[HSE06] Ba6SiGeO2 (I-42m): calculated min. direct gap = 0.366 eV
[PBEsol] orthorhombic ordered Cd0.5Hg0.5Se0.25Te0.75 (Amm2): enthalpy of formation = -0.28 eV atom⁻¹
[PBEsol] LaInO3 (Pm-3m): average volume per atom = 14.0 Å3/atom [experiment: LaInO3 (Pnma): volume 13.97 Å³/atom (295 K, diffraction)]
[LDA] tetragonal Au2VNb2 (I4/mmm) (remark: doubtful: it includes the strain energy of another functional's geometry): enthalpy of formation = -0.12 eV atom⁻¹